Compound; Symmetry; System; observed; Theory; Remark; Result
orthorhombic yttrium monoaluminate; -; -; -; DD-PBE0; -; "theoretical maximum gap around the Fermi energy 8.307 eV; theoretical HOMO-LUMO gap 8.307 eV"
SnPb3Se2Te2; No. 160; neutral Te-on-Se antisite defect (next to 6 Pb), 32-atom cell; -; DD-RSH-CAM; -; "theoretical maximum gap around the Fermi energy 0.455 eV; theoretical HOMO-LUMO gap 0.455 eV"
CsH6AsC2Se2; C2/c; Ge substituting for As, 1 in 4; -; r2SCAN meta-GGA; -; "theoretical maximum gap around the Fermi energy 2.003 eV; theoretical HOMO-LUMO gap 0.800 eV"
ZnS (zinc monosulfide); No. 156; W atom occupying a Zn lattice site (site 3 of 8), 1 in 24; undoped ZnS (β (cubic)): band gap = 3.6 eV (direct); DFT (PBEsol); -; "theoretical maximum gap around the Fermi energy 1.475 eV; theoretical HOMO-LUMO gap 0.000 eV"
OsBaF6; No. 166; Pb atom occupying a Ba lattice site, 1 in 4; -; HSE06 hybrid DFT; doubtful; theoretical maximum gap around the Fermi energy 2.168 eV
GaCuSi2O6; No. 146; neutral Cu-on-Ga antisite defect, 40-atom cell; -; HSE06 hybrid DFT; -; "theoretical maximum gap around the Fermi energy 2.087 eV; cell spin magnetic moment 2 Bohr magnetons; largest on-site spin moment 0.467 Bohr magnetons"
Sn2SrTe3; No. 26; Bi atom occupying a Sn lattice site (6-fold site), 1 in 8; -; HSE06 hybrid DFT; doubtful: a hybrid seldom loses a moment, so this one has probably kept a false state from its start; "theoretical maximum gap around the Fermi energy 0.610 eV; theoretical HOMO-LUMO gap 0.000 eV; cell spin magnetic moment 0.000 Bohr magnetons; largest on-site spin moment 0.000 Bohr magnetons"
Bi4Sb2SeTe8; -; isolated sheet; -; DFT (PBEsol); -; "theoretical maximum gap around the Fermi energy 0.662 eV; theoretical HOMO-LUMO gap 0.662 eV"
CdTiTeO6; P312; -; -; HISS; -; "theoretical maximum gap around the Fermi energy 4.592 eV; theoretical HOMO-LUMO gap 4.592 eV"
Mo2Zn3O9; No. 11; Ti atom occupying a Mo lattice site (site 2 of 2), 1 in 4; -; r2SCAN meta-GGA; -; "theoretical maximum gap around the Fermi energy 2.870 eV; theoretical HOMO-LUMO gap 0.000 eV"
magnesium metasilicate perovskite; -; Bi atom occupying a Mg lattice site, 1 in 8; undoped MgSiO3 (enstatite, Pbca): band gap = 8.8 eV (300 K, normal-incidence specular reflectance); r2SCAN meta-GGA; -; "theoretical maximum gap around the Fermi energy 4.147 eV; theoretical HOMO-LUMO gap 0.629 eV"
spinel cadmium indium oxide; No. 227; -; -; HISS; -; "theoretical maximum gap around the Fermi energy 3.588 eV; theoretical HOMO-LUMO gap 3.588 eV"
MgLa2SnO6; R-3; -; -; DD-RSH-CAM; -; "theoretical maximum gap around the Fermi energy 7.056 eV; theoretical HOMO-LUMO gap 7.056 eV"
ordered Sc0.875Al0.125N; No. 10; neutral Sc vacancy (site 3 of 5), 32-atom cell; -; BEEF-vdW; doubtful: the moment doesn't fit the electron count, so bands are partly filled on this k-mesh; "theoretical maximum gap around the Fermi energy 0.356 eV; theoretical HOMO-LUMO gap 0.000 eV"
Bi2Sb4Se3Te6; No. 156; Ti atom occupying a Bi lattice site (next to 6 Te), 1 in 6; -; r2SCANh; doubtful; "theoretical maximum gap around the Fermi energy 0.326 eV; theoretical HOMO-LUMO gap 0.326 eV"
SnTl2HgI4; No. 12; neutral Sn-on-I antisite defect (4-fold site), 24-atom cell; -; HSE06 hybrid DFT; doubtful; "theoretical maximum gap around the Fermi energy 0.808 eV; theoretical HOMO-LUMO gap 0.000 eV; cell spin magnetic moment 0.500 Bohr magnetons; largest on-site spin moment 0.139 Bohr magnetons"
CaNaClBr2; No. 63; neutral Br vacancy, 30-atom cell; -; HSE06 hybrid DFT; -; "theoretical maximum gap around the Fermi energy 3.706 eV; theoretical HOMO-LUMO gap 0.906 eV; cell spin magnetic moment 1 Bohr magnetons; largest on-site spin moment 0.053 Bohr magnetons"
GaAl4P2As3; Cm; -; -; DD-RSH-CAM; -; "theoretical maximum gap around the Fermi energy 2.231 eV; theoretical HOMO-LUMO gap 2.231 eV"
InScFr2Cl6; No. 225; -; -; HSE06 hybrid DFT; -; "theoretical maximum gap around the Fermi energy 3.722 eV; theoretical HOMO-LUMO gap 3.722 eV"
HgCd6S3Te4; No. 160; neutral S-on-Te antisite defect (site 3 of 4), 42-atom cell; -; HISS; -; "theoretical maximum gap around the Fermi energy 0.768 eV; theoretical HOMO-LUMO gap 0.768 eV"
alpha-mercury(II) sulfide; -; Nb atom occupying a Hg lattice site, 1 in 12; undoped HgS (α, P3121): band gap = 2.03 eV (direct); HSE06 hybrid DFT; -; "theoretical maximum gap around the Fermi energy 1.010 eV; theoretical HOMO-LUMO gap 0.000 eV"
PbBaCl4; No. 123; neutral Ba-on-Pb antisite defect, 24-atom cell; -; HSE06 hybrid DFT; -; "theoretical maximum gap around the Fermi energy 4.769 eV; theoretical HOMO-LUMO gap 4.769 eV"
Lu2Si2O7; C2/m; Ru substituting for Si, 1 in 6; undoped Lu2Si2O7 (C2/m): optical gap = 7.15 eV (10 K, exciton peak in synchrotron VUV luminescence excitation); DFT (PBEsol); doubtful; theoretical maximum gap around the Fermi energy 2.103 eV
ordered Sn0.2Si0.8; No. 12; Sb atom occupying a Sn lattice site, 1 in 6; -; mBJ; -; "theoretical maximum gap around the Fermi energy 0.858 eV; theoretical HOMO-LUMO gap 0.000 eV"